Formula; Symmetry; System; Method; Remark; Average volume per atom [Å³ per atom]; experimental value
Ca₃GeO₅; P4̄3m, No. 215; -; SevenNet-l3i5+D3(BJ) (machine-learned potential); -; 14.4; -
ScSnBr5; Immm; -; PET-MAD-S 1.6 (machine-learned potential); -; 36.1; -
N₃OTi₄; Cmmm, No. 65; -; GFN1-xTB (tight binding); -; 9.3; -
PV₂; Pnma, No. 62; -; PET-OMat-S (machine-learned potential); -; 12.7; -
GaAl2Sb3; P3m1; -; PET-OMat-S (machine-learned potential); -; 30.2; -
AsGa₂In₂N₂Sb; C2, No. 5; -; DFT (r2SCAN); -; 19.7; -
C₆H₈N₂O₃; C2/c, No. 15; -; rVV10; -; 8.9; volume 9.15 Å³/atom (120 K, diffraction)
1T-PtS₂; P3̄m1, No. 164; -; HSE06+D3; -; 18.5; volume 18.26 Å³/atom (diffraction)
C15H10O2; P-1; at 1 GPa; DFT (LDA); -; 8.2; C15H10O2 (P-1) at ambient pressure: volume 9.78 Å³/atom (296 K, diffraction)
Hf3MoN3; R3m; at 3 GPa; DFT-PBEsol; -; 12.3; -
Ga2Te5; I4/m; -; DFT-PBEsol; -; 30.1; -
Pt₃S₄Se₄Ti; P3m1, No. 156; external pressure of 1 GPa; rev-vdW-DF2; -; 19.5; -
K₂PdTe₂; Cmc2₁, No. 36; -; DFT-PBEsol; -; 32.8; -
SbNS2F6; C2/m; at 4 GPa; rev-vdW-DF2; -; 14.4; -
Ti2MnPt2CuMg2; P-4m2; -; DFT-PBEsol; -; 14.4; -
AgAlCuTa; F4̄3m, No. 216; -; DFT (LDA); -; 14.9; -
CrCu4; P-1; -; PET-OMat-S (machine-learned potential); not the ground state; 12.3; -
Ba₃Bi₂O₇; I4/mmm, No. 139; biaxially strained by +2% in the (001) plane; MACE-MPA-0 (machine-learned potential); -; 18.9; -
Co₂Fe₉Mn; P4/mmm, No. 123; -; HSE03; doubtful: the cell isn't fully relaxed; 12.8; -
Ba₂Nb₅O₉; P4/mmm, No. 123; -; PET-OMat-S (machine-learned potential); -; 13.9; volume 13.29 Å³/atom (diffraction)
Ga₂In; I4/mmm, No. 139; -; DFT-PBEsol; -; 20.4; -
FeNbO₆Sr₂; C2/m, No. 12; -; SevenNet-0 (machine-learned potential); not the ground state; 13.0; -
Zr2NbSn2Se10; P3m1; -; r2SCAN+rVV10; -; 25.3; -
Li2SrGeSe4; I-42m; at 0.5 GPa; DFT-PBEsol; -; 23.3; -
Al₂C₆Cl₁₀N₂S₄; P1̄, No. 2; external pressure of 1.5 GPa; rVV10; -; 20.0; Al2C6Cl10N2S4 (P-1) at ambient pressure: volume 22.63 Å³/atom (293 K, diffraction)
Ni2SiGe; Fm-3m; at 8 GPa; DFT (r2SCAN); -; 11.3; -
monoclinic FeNbO4; P2/c; +2% biaxial strain in the (001) plane; MACE-MPA-0 (machine-learned potential); -; 11.7; unstrained FeNbO4 (P2/c): volume 10.82 Å³/atom (diffraction)
Al₃Mo₂W₃; Cmm2, No. 35; -; DFT (r2SCAN); -; 15.5; -
cubic perovskite BaO₃Ru; -; -; vdW-DF-C09; doubtful; 12.7; BaO3Ru (R-3m): volume 13.78 Å³/atom (diffraction)
In2AlGa2P4As; Cm; +1.2% uniaxial strain along [100]; PET-OMat-S (machine-learned potential); -; 23.6; -
β-Ga2Se3; Cc; +1% uniaxial strain along [010]; DFT (r2SCAN); -; 25.3; unstrained Ga2Se3 (Cc): volume 24.56 Å³/atom (diffraction)
Ca₂Ge₃LiPt₄; P4̄m2, No. 115; -; DFT (r2SCAN); -; 18.3; -